First-principles data

crystal & symmetry & system & method & remark & bulk modulus B [GPa] & experiment \\
\hline
cubic PbZrO$_3$ & #221 & optimization started from an orthorhombic Pmmm cell & PBE & - & 156 & PbZrO3 (orthorhombic (I), Pbam): bulk modulus 154 GPa (K0' fixed at 4, Birch-Murnaghan fit, X-ray diffraction) \\
tetragonal Ba$_3$HfZrO$_7$ & #107 & - & MACE-MPA-0 (machine-learned potential) & - & 123 & - \\
trigonal PbSi$_5$C$_3$Ge$_3$ & #156 & - & PET-OMat-S (machine-learned potential) & - & 91 & - \\
monoclinic TaMo$_3$CN & #8 & - & PET-OMat-S (machine-learned potential) & - & 254 & - \\
tetragonal LiPt$_6$Pd & #123 & - & PET-OMat-S (machine-learned potential) & - & 202 & - \\
hexagonal CoSi & #194 & - & PBEsol & - & 199 & CoSi (P213): bulk modulus 207 GPa \\
cubic CdZnSc$_4$O$_8$ & #216 & - & PBEsol & - & 157 & - \\
rhombohedral ordered Sn$_{0.1}$Si$_{0.4}$Ge$_{0.5}$ & #160 & - & PET-OMat-S (machine-learned potential) & - & 64 & - \\
NbWO4 & Cmmm & - & PBE & - & 257 & - \\
Fe2Pt3PdNi2 & Pmm2 & - & PET-OMat-S (machine-learned potential) & - & 140 & - \\
rhombohedral ordered Sc$_{0.5}$Al$_{0.5}$N & #166 & - & PBEsol & - & 232 & - \\
Heusler VMn2Al & Fm-3m & - & r2SCAN & doubtful & 106 & - \\